Computed values

Ga3AlP2As2(010) surface in Cm, #8, thickness t = 3.9 Å | RPBE | theoretical minimum direct band gap 2.136 eV
MnVC2 in P-6m2, #187, neutral vanadium vacancy defect, supercell of 36 atoms | PBEsol | DOS within ~0.4 eV of EF 0.408 states/eV per atom
AlInGa4P4As2 in Cm, #8 | PET-MAD-S 1.6 (machine-learned potential) | GH 42.71 GPa | polycrystalline Young's modulus (Hill) 106.8 GPa | maximum zone-centre vibrational frequency of the computational cell 400.0 cm^-1 | alloy formation enthalpy from the Imm2 parent compounds InGa2P2As and AlGa2P2As 3.622 meV per atom
InS in R3m, #160 | HSE06@PBE | theoretical minimum direct band gap 1.300 eV; vs measured: InS (orthorhombic, Pnnm): smallest direct gap 2.58 eV (single crystal, 10 K, optical absorption)
TaNb5C2N4 in Cm, #8 | PBEsol (remark: doubtful: it includes the strain energy of another functional's geometry) | alloy formation enthalpy from the Amm2 parent compounds Ta3CN2 and Nb3CN2 -4.364 meV per atom
NiCu5 in C2/m, (010) surface, 11.3 Å film | r2SCAN | DOS within ~0.2 eV of EF 0.386 states/eV per atom
K8SnSi3O12 in Pm, #6 | SevenNet-0+D3(BJ) (machine-learned potential) | maximum zone-centre vibrational frequency of the computational cell 903.5 cm^-1
SiGe in Cmc21, neutral Li interstitial, under +2.4% of biaxial strain in the (10-10) plane, 32-atom cell, Ge-rich | PET-OMat-S (machine-learned potential) | E_form -0.15 eV